DFT results

When SnBeLi2S4 (I-4, no. 82) (using the Li2BeSnSe4 cell parameters) is calculated with GGA-PBEsol (remark: without LO-TO splitting), the maximum zone-center phonon frequency (no LO-TO splitting) is 441 cm-1. We ran WC on Ir4TiHf3 (Imm2, no. 44) (biaxially strained by -1.5% in the (100) plane) and found that its average DOS within approximately ±0.2 eV of the Fermi level is 0.725 states/eV per atom. When Al4NiLaGe2 (R-3m, no. 166) (biaxially strained by -1% in the (0001) plane) is calculated with HISS+SOC, the average DOS within approximately ±0.2 eV of the Fermi level is 0.154 states/eV per atom, the strain energy per atom is 2.775 meV per atom and the ⟨σ∥⟩ (tension positive) is -2.301 GPa. We ran rMS-RPBEl on Na2HgTe (Fm-3m) and found that its formation energy per atom is -0.69 eV per atom. When Pt5CdP (P4/mmm, no. 123) (using the MgPt5P cell parameters) is calculated with r²SCAN, the nearest-neighbor distance averaged over all atoms is 2.510 angstrom and the Cd-site bond length averaged over the 12 nearest neighbours is 2.821 angstrom. When Pt2Ag3Au3 (Fmmm) is calculated with HSE06, the K0 is 148 GPa. In the lab, In2Ba2O5 (Ima2) shows an optical gap of 2.94 eV (at an unstated temperature, by diffuse reflectance spectroscopy, on a polycrystal). When In2Ba2O5 (P2_1/c, no. 14) (using the Ba2Bi2O5 cell parameters) is calculated with LMBJ, the calculated energy band gap is 2.88 eV. We ran r²SCAN on In2GaAlAs4 (R3m) and found that its softest optical mode frequency at q = 0 (negative if unstable) is 39.62 cm-1, its directionally averaged lattice thermal conductivity κL at 300 K is 19.20 W/(m·K), its κph(300 K) perpendicular to the c axis is 21.17 W/(m·K) and its κl,avg (300 K, no isotope scattering) is 19.28 W/(m·K). We ran r²SCAN on In3Ga2N4As (R3m) (+2.25% uniaxial strain along [0001], other dimensions held) and found that its softest optical mode frequency at q = 0 (negative if unstable) is 46.47 cm-1. We ran rMS-RPBEl on CdHOF (Pmn2_1, no. 31) and found that its V/N is 12.3 Å3/atom. When MoWNbSi6 (Fmm2, no. 42) is calculated with r²SCAN, the intrinsic resistivity at 300 K is 20.0 μΩ cm. When NiSi2P3 (Imm2, no. 44) is calculated with HSE06, the average DOS within approximately ±0.2 eV of the Fermi level is 0.114 states/eV per atom. We ran GGA-PBEsol on Hg5CdS2Se4 (P1, no. 1) (biaxially strained by +0.5% in the (001) plane) (remark: without LO-TO splitting) and found that its maximum zone-center phonon frequency (no LO-TO splitting) is 262 cm-1. When CaMg5Sb4 (P-3m1) is calculated with r²SCAN, the K0 is 45 GPa. We ran optB88-vdW on Ag3Sc2 (I4/mmm, no. 139) (at 10 GPa) and found that its average DOS within approximately ±0.2 eV of the Fermi level is 0.681 states/eV per atom. When Ta2MgO6 (P4_2/mnm, no. 136) (uniaxial strain ∥ [110]: -0.8%) is calculated with GGA-PBEsol, the strain energy per atom is 0.823 meV per atom and the applied uniaxial stress (σ > 0 for tension) is -2.906 GPa. When AlMn2Sc2 (Immm, no. 71) is calculated with PBEsol+DMFT, the maximum dynamically screened moment of a d shell in the paramagnetic state is 0.827 Bohr magnetons, the maximum short-time (τ = 0) d-shell moment is 2.145 Bohr magnetons and the effective mass enhancement is 1.669. We ran GGA-PBEsol on Lu2Sr3O5Te (P4/mmm, no. 123) and found that its extinction coefficient at 193 nm is 1.452. We ran r²SCAN on Au2InSb (Pm, no. 6) and found that its lattice parameter a is 4.145 angstrom, its cell parameter along the b axis is 3.954 angstrom, its c-axis lattice parameter is 5.560 angstrom, its volumetric mass density is 11.81 g/cc, its nearest-neighbor distance averaged over all atoms is 2.798 angstrom and its conventional unit cell angle β is 103.4 °. When SnBe2GeSb2As2 (C2, no. 5) is calculated with PET-OMAD-S (machine-learned potential), the K0 is 58 GPa. We ran GGA-PBEsol on AlV2 (Cmcm, no. 63) (at 3 GPa) (remark: without LO-TO splitting) and found that its maximum zone-center phonon frequency (no LO-TO splitting) is 401 cm-1. We ran r²SCAN on CaIrSn (P4/nmm) (remark: without LO-TO splitting) and found that its maximum zone-center phonon frequency (no LO-TO splitting) is 207 cm-1. We ran r²SCAN+D4+SOC on Ga5NAs4 (I-4m2) and found that its V/N is 19.8 Å3/atom. When RbScCdF6 (P312) is calculated with mBEEF, the formation energy per atom is -3.37 eV per atom.